| formula | space group | case | method | remark | maximum zone-center phonon frequency (no LO-TO splitting) [cm⁻¹] | experimental value |
|---|---|---|---|---|---|---|
| BiAgSCl2 | Cmcm, no. 63 | - | PET-OMAD-S (machine-learned potential) | without LO-TO splitting | 320 | - |
| Sc2O | P6_3mc, no. 186 | - | PBEsol | without LO-TO splitting | 430 | - |
| Ga2Mn2Y | I4/mmm, no. 139 | - | HSE06 | not the ground state; without LO-TO splitting | 217 | - |
| PtNi | R-3m, no. 166 | - | SevenNet-l3i5 (machine-learned potential) | without LO-TO splitting | 288 | - |
| InGa3As3N | Pm | +2.4% uniaxial strain along [001] | PET-MAD-S 1.6 (machine-learned potential) | without LO-TO splitting | 533 | - |
| WCl6 | R-3 | - | rev-vdW-DF2 | without LO-TO splitting | 397 | highest zone-centre phonon = 409 cm⁻¹ (powder, 295 K, FT-Raman) |
| HfNb2TaC4 | P3m1, no. 156 | - | PET-OMat-S (machine-learned potential) | without LO-TO splitting | 601 | - |
| Al7As5Sb2 | R3m, no. 160 | at 1.5 GPa | r2SCAN | without LO-TO splitting | 393 | - |